DFT results

| compound | space group | case | theory | remark | result | experimental value |
|---|---|---|---|---|---|---|
| Hg2Se2Te5Zn5 | P1, triclinic | neutral Hg interstitial (Hg_i), 28-atom cell, from the pure elements | LDA | doubtful: it includes the strain energy of another functional's geometry | formation energy E_f 1.40 eV | - |
| C2TaV | P3, trigonal | Nb substitutional on Ta (Nb_Ta) (site 3 of 3), 1 in 9 | PBEsol | - | energy of substitution 0.13 eV | - |
| Pt16Sn15Zr | P-6m2, hexagonal | - | r2SCAN | - | a 8.287 Å; unit-cell edge length c 10.94 Å | - |
| Na5GaGe2 | P21/m | (001) surface, 8.1 Å film | PBEsol | - | computed Eg^dir 0.245 eV | - |
| TiV2C2 | R-3m | (11-20) surface, 8.8 Å film | HSE06 | - | computed E_gap 0.00 eV | - |
| AlO3V | C2/m, monoclinic | - | WC | - | largest single-site spin moment (m_max) 1.626 μB | - |
| half-Heusler CoSnTa | F-43m, cubic | Mo substitutional on Ta (Mo_Ta), 1 in 8 | PET-OMat-S+D3(BJ) (machine-learned potential) | - | energy of substitution 1.10 eV | - |
| B4TaV3 | Cm, monoclinic | - | TASK | - | N(E) within ~0.4 eV of EF 0.285 states/eV per atom | - |
| Co3Ti4 | P63/m, hexagonal | (0001) slab, 4.2 Å film | vdW-DF-cx | - | E_vac − EF 2.66 eV | - |
| IrPt2PdSi4 | Pm | - | PET-MAD-S 1.6 (machine-learned potential) | - | bulk modulus B 170 GPa | - |
| AuKSe2 | P4/mbm, tetragonal | - | MACE-MPA-0 (machine-learned potential) | - | mean atomic volume 30.1 A^3/atom | volume 27.16 Å³/atom (diffraction) |
| Ni4O5Zn | C2/m, monoclinic | (100) slab, 8.5 Å film | PBEsol | not the ground state | average nearest-neighbour interatomic distance 1.886 Å; geometric slab thickness excluding atomic radii 8.281 Å; shortest interatomic distance 1.800 Å | - |
| GaRu4Ti5 | P4/mmm, tetragonal | neutral Ru on the Ga site (Ru_Ga), 40-atom cell | r2SCAN+rVV10 | - | N(E) within ~0.4 eV of EF 0.421 states/eV per atom | - |
| PdY3Zn2 | P4/mmm, tetragonal | neutral missing Pd atom (v_Pd), 24-atom cell | r2SCAN | - | N(E) within ~0.4 eV of EF 0.712 states/eV per atom | - |
| Ga2InN4Sc | R-3m, rhombohedral | - | r2SCAN-L | - | computed widest gap in the density of states around EF 1.619 eV; computed E_gap (HOMO-LUMO) 1.619 eV | - |
| AuMgPdZn | - | film, in (110) orientation,, about 13 Å thick, with Ag for the outermost Au | BEEF-vdW | - | E_vac − EF 4.41 eV | - |
| Ag12CuIn3 | P4/mmm, tetragonal | neutral In interstitial (In_i), 32-atom cell | HSE03 | - | N(E) within ~0.4 eV of EF 0.256 states/eV per atom | - |
| MgSc2Se | R-3m, rhombohedral | (11-20) slab, 7.2 Å film | PBEsol | - | surface energy 1.02 J m⁻² | - |
| Se4VZr | P21, monoclinic | neutral missing vanadium atom (Va_V), 24-atom cell | PBEsol | - | N(E) within ~0.4 eV of EF 0.470 states/eV per atom; near-EF spin polarization 10.66 %; total spin moment ms of the cell 0.683 μB; largest single-site spin moment (m_max) 0.862 μB | - |
| TeO3 (tellurium trioxide) | R-3c, rhombohedral | Ta substitutional on Te (Ta_Te), 12.5% Ta | r2SCAN | - | total spin moment ms of the cell 1 μB; largest single-site spin moment (m_max) 0.055 μB | - |
| Hf2IrPd | Cmcm, orthorhombic | (001) slab, 8.6 Å film | HSE06 | - | computed E_gap 0.00 eV | - |
| Cu13Pt2 | P-1, triclinic | (010) slab, 10.7 Å film | r2SCAN | - | average nearest-neighbour interatomic distance 2.479 Å; geometric slab thickness excluding atomic radii 10.07 Å; shortest interatomic distance 2.407 Å | - |
| Ba2PdSr3 | Immm, orthorhombic | - | r2SCAN+SOC | doubtful: it includes the strain energy of another functional's geometry | heat of formation -0.23 eV/atom | - |
| Co2Mn | Cmcm, orthorhombic | - | r2SCAN | - | θD from elastic constants 630.6 K | - |